{"formula": "hexagonal Mg5Pd2", "sg": "P63/mmc", "xc": "r2SCAN", "ΔE_f [eV/atom]": -0.47, "observed": "formation enthalpy = -328 kJ/mol (Mg5Pd2 intermetallic, 298 K, solution calorimetry in liquid Al)"}
{"formula": "tetragonal Mo3Ge", "sg": "P42/nbc", "xc": "r2SCAN", "B_0 [GPa]": 242}
{"formula": "hexagonal HfZr", "sg": "P-6m2", "case": "(10-10) face", "xc": "r2SCAN", "surface formation energy [J/m2]": 1.95}
{"formula": "rhombohedral AlGeTe", "sg": "R-3m", "xc": "evGW0", "theoretical band gap E_g [eV]": 1.45}
{"formula": "trigonal Nb3SI4Cl3", "sg": "P3m1", "xc": "r2SCAN+rVV10", "theoretical minimum vertical gap between the valence and conduction bands [eV]": 1.02}
{"formula": "Cd(OH)2", "sg": "P-3m1", "xc": "r2SCAN+rVV10", "crystallographic density D_x [g/cm^3]": 5.01, "E_compound − E_competing phases [meV/atom]": -21, "cohesive energy E_c [eV/atom]": 3.53, "observed": "density = 4.79 g/cm³ (hexagonal)"}
{"formula": "BaNi3V2O8(OH)2", "sg": "R-3m", "xc": "r2SCAN+U", "total magnetic moment per atom [μ_B/atom]": 0.00}
{"formula": "Li2MgSiSe4", "sg": "Pmn21", "xc": "HSE06", "theoretical minimum vertical gap between the valence and conduction bands [eV]": 3.48, "theoretical band gap with SOC [eV]": 3.43}
{"formula": "orthorhombic VPt5", "sg": "Cmmm", "xc": "OFR2", "crystallographic density D_x [g/cm^3]": 19.35, "Fermi-level density of states [per eV per atom]": 1.20}
{"formula": "Hf2CuSi4", "sg": "Cmcm", "xc": "r2SCAN", "crystallographic density D_x [g/cm^3]": 8.15, "E_compound − E_competing phases [meV/atom]": 3, "cohesive energy E_c [eV/atom]": 5.56, "Fermi-level density of states [per eV per atom]": 0.25}
{"formula": "Ta2Al2C", "sg": "P-3m1", "xc": "r2SCAN", "crystallographic density D_x [g/cm^3]": 9.52, "E_compound − E_competing phases [meV/atom]": 181, "cohesive energy E_c [eV/atom]": 6.50, "Fermi-level density of states [per eV per atom]": 0.58}
{"formula": "orthorhombic HgBe2S3", "sg": "Fdd2", "xc": "r2SCAN+rVV10", "crystallographic density D_x [g/cm^3]": 5.00, "E_compound − E_competing phases [meV/atom]": 67, "cohesive energy E_c [eV/atom]": 3.79}
{"formula": "monoclinic CaLaCrTiO6", "sg": "Pc", "xc": "r2SCAN+U (on a learned potential's structures, which DFT didn't relax again where its forces were small, with any size correction from that potential's own relaxations)", "3D percolation barrier for vacancy-mediated O migration [eV]": 0.80}
{"formula": "orthorhombic KBa2As5", "sg": "Cmc21", "case": "H_i center", "xc": "the study of a defect (r2SCAN+rVV10, against HSE06's band edges)", "defect formation energy at mid-gap under the most favorable growth conditions [eV]": 1.22}
{"formula": "tetragonal LiSr2Cu2O2Se2", "sg": "I4/mmm", "case": "neutral V_Se center", "xc": "r2SCAN+rVV10", "change in net magnetic moment per vacancy [μ_B]": 3.25}
{"formula": "cubic Ca6Sn2O", "sg": "Fm-3m", "xc": "r2SCAN+rVV10, for its lowest face", "γ_s [J/m2]": 0.83, "ionisation energy (IE) for this crystal face [eV]": 2.14}
{"formula": "AlAs", "xc": "HSE06", "theoretical minimum vertical gap between the valence and conduction bands [eV]": 2.87, "observed": "smallest direct gap = 3.1 eV"}
{"formula": "tetragonal CuAlSnSe4", "sg": "I-4", "xc": "r2SCAN", "volume [Å³ per atom]": 25.0}
{"formula": "Heusler ScPt2In", "xc": "r2SCAN+rVV10", "ΔE_f [eV/atom]": -1.01}
{"formula": "triclinic BaCa2Au4", "sg": "P-1", "case": "(1-10) face", "xc": "r2SCAN", "remark": "on (1−10), next to Au and Ca", "dissociative adsorption barrier of gas-phase H2 (r2SCAN) [eV]": 0.28, "dissociation barrier of adsorbed H2 (r2SCAN) [eV]": 0.36, "transition-state (TS) energy for H2 splitting at the r2SCAN level [eV]": 0.28}
{"formula": "orthorhombic ScAlN2", "sg": "Pmc21", "xc": "HSE06", "theoretical minimum vertical gap between the valence and conduction bands [eV]": 4.23}
{"formula": "CaMg8Hg3S12", "sg": "P1", "xc": "r2SCANh", "total magnetic moment per atom [μ_B/atom]": 0.00}
{"formula": "orthorhombic Sr3Pd2P3", "sg": "Cmcm", "case": "(010) face", "xc": "r2SCAN", "E_vac − E_F [eV]": 3.10}
{"formula": "rhombohedral Sr6Ca7", "sg": "R-3m", "xc": "r2SCAN", "total magnetic moment per atom [μ_B/atom]": 0.02}
{"formula": "WC-type RuB", "case": "(11-22) face", "xc": "r2SCAN", "surface formation energy [J/m2]": 2.89}
{"formula": "rhombohedral Y4BiTe3", "sg": "R-3m", "xc": "r2SCAN+rVV10", "volume [Å³ per atom]": 29.5}
{"formula": "NiAs2O6", "sg": "P-31m", "xc": "a learned potential, on slabs that it relaxed and DFT didn't", "weighted surface energy ⟨γ⟩ from the Wulff construction (slabs optimised with an ML potential, not with DFT) [J/m2]": 1.246, "relative area of the predominant {hkl} family on the equilibrium crystal shape (ECS), from MLIP-optimized slabs without DFT reoptimization [%]": 40, "flatness of the equilibrium crystal shape from slabs relaxed with a machine-learning potential rather than DFT": 1.6, "elongation of the equilibrium crystal shape from slabs relaxed with a machine-learned potential rather than DFT": 1, "equilibrium morphology sphericity (slabs optimised by ML potential, not by DFT)": 0.92}
{"formula": "rhombohedral AcGaN", "sg": "R-3m", "xc": "r2SCAN", "ΔE_f [eV/atom]": -1.05}
{"formula": "tetragonal Nb2Si", "sg": "I4/mcm", "case": "(001) face", "xc": "r2SCAN", "E_vac − E_F [eV]": 4.45}
{"formula": "monoclinic Bi5In2O12", "sg": "C2/m", "xc": "r2SCAN", "volume [Å³ per atom]": 14.5}
{"formula": "tetragonal Ag2ZnSiTe4", "sg": "I-4", "case": "gap: HSE06, wavelength: 589, thickness: 500", "xc": "r2SCAN", "theoretical Kane energy parameter of the lowest vertical band-to-band transition [eV]": 2.99}
{"formula": "orthorhombic Er2Ni3In5", "sg": "Cmc21", "xc": "r2SCAN", "ΔE_f [eV/atom]": -0.43}